Calculated properties

We ran DFT-PBEsol on HfNbN (space group P4/nmm) and found that its mean atomic volume is 13.8 Å^3/atom. We ran DFT-PBEsol on the hafnium iron nickel arsenide Hf₄FeNiAs₂ (space group Pm, monoclinic) and found that its mean atomic volume is 16.8 Å^3/atom. When Cs₂SrSnGeSe₄ (space group Cm, monoclinic) is calculated with SevenNet-0 (machine-learned potential), the mean atomic volume is 35.8 Å^3/atom. When intermetallic TiRh₃Au₅ (space group Imm2, orthorhombic) is calculated with DFT-r2SCAN, the mean atomic volume is 16.0 Å^3/atom. We ran DFT (LDA) on CdZnGe₂As₄ (space group I4̄, tetragonal) and found that its mean atomic volume is 23.6 Å^3/atom. We ran r2SCAN+rVV10 on FePdP (space group P4/nmm) and found that its mean atomic volume is 12.5 Å^3/atom. We ran DFT-r2SCAN on the thallium mercury indium chloride TlHgInCl₆ (space group P312, trigonal) and found that its mean atomic volume is 30.8 Å^3/atom. When LaCsSeTe (space group R3m) is calculated with DFT-r2SCAN, the mean atomic volume is 40.0 Å^3/atom. We ran DFT-r2SCAN on Mg₂Zn₃Se₂Te₃ (space group R3m, rhombohedral) and found that its mean atomic volume is 27.8 Å^3/atom. We ran DFT-PBEsol on Cd2SnSeS3 (space group P1) and found that its mean atomic volume is 25.5 Å^3/atom. We ran rVV10 on Ni₂PTe₂ (space group P6₃/mmc, hexagonal) and found that its mean atomic volume is 20.2 Å^3/atom. Measurements on SrO2 (I4/mmm) find a volume of 13.76 Å³/atom (diffraction). We ran DFT-HSE06 on the strontium oxide SrO₂ (space group Immm, orthorhombic) and found that its mean atomic volume is 15.3 Å^3/atom. We ran PET-OMat-S (machine-learned potential) on intermetallic Mg₃VRh₄ (space group R3̄m, rhombohedral) and found that its mean atomic volume is 14.7 Å^3/atom. When intermetallic MnNiSn (space group P6₃/mmc, hexagonal) is calculated with DFT-r2SCAN, the mean atomic volume is 15.3 Å^3/atom. When intermetallic ScRh₂Pt₂In₃ (space group Cm, monoclinic) is calculated with DFT-PBEsol, the mean atomic volume is 16.6 Å^3/atom. When Sr₄AgPtPd₆Al₈ (space group I4̄2m, tetragonal) is calculated with DFT-PBEsol, the mean atomic volume is 19.8 Å^3/atom.